First-principles data

Ga$_5$B$_2$N$_7$ in #160
functional: GGA-PBEsol
mean atomic volume: 9.8 A^3/atom

ordered InGa$_{0.5}$Al$_{0.5}$O$_3$ in #8, +2.4% uniaxial strain along [100]
functional: GGA-PBE
mean atomic volume: 12.2 A^3/atom

half-Heusler LiZnAs in F-43m
functional: SevenNet-l3i5 (machine-learned potential)
mean atomic volume: 17.8 A^3/atom

MnPdNi$_2$ in #160
functional: GGA-PBEsol
remark: not the ground state
mean atomic volume: 11.8 A^3/atom

AlTaSe$_4$ in #187, at 0.5 GPa
functional: PBE+D3(BJ)
mean atomic volume: 20.6 A^3/atom

CoS (cobalt(II) sulfide) in #194, at 2 GPa
functional: LAK
mean atomic volume: 13.0 A^3/atom
lab value: CoS (P63/mmc) at ambient pressure: volume = 12.66 Å³/atom (diffraction)

MnTe (manganese telluride) in #194, at 0.5 GPa
functional: MACE-MPA-0 (machine-learned potential)
mean atomic volume: 23.5 A^3/atom
lab value: MnTe (P63/mmc) at ambient pressure: volume = 24.89 Å³/atom (diffraction)

ordered In$_{0.5}$Ga$_{0.5}$S in #187
functional: PBE+D3(BJ)
mean atomic volume: 23.6 A^3/atom

Co$_2$CSe in #31
functional: PET-OMat-S (machine-learned potential)
mean atomic volume: 12.1 A^3/atom

CuGaSSe in #25
functional: PET-OMAD-S+D3(BJ) (machine-learned potential)
mean atomic volume: 19.2 A^3/atom

KSrHfBiO$_6$ in #216, +1.5% biaxial strain in the (111) plane
functional: PET-OMat-S+D3(BJ) (machine-learned potential)
mean atomic volume: 14.6 A^3/atom

2H-WSe2 in P63/mmc, +2% biaxial strain in the (0001) plane
functional: GFN1-xTB (tight binding)
mean atomic volume: 19.5 A^3/atom
lab value: unstrained WSe2 (P63/mmc): volume = 20.15 Å³/atom (diffraction)

K2TaNbO6 in R3m, -1.5% biaxial strain in the (11-20) plane
functional: DFT-LDA
mean atomic volume: 12.1 A^3/atom

Rh$_2$NiCu$_2$Al$_5$ in #12, +1.6% uniaxial strain along [010]
functional: GGA-PBEsol
mean atomic volume: 13.8 A^3/atom

NaCuO in #139, -3% biaxial strain in the (100) plane
functional: GGA-PBE
mean atomic volume: 15.1 A^3/atom
lab value: unstrained NaCuO (I4/mmm): volume = 15.27 Å³/atom (diffraction)

Y$_3$Sc$_2$Al$_3$N$_8$ in #8
functional: PET-OMAD-S (machine-learned potential)
mean atomic volume: 11.3 A^3/atom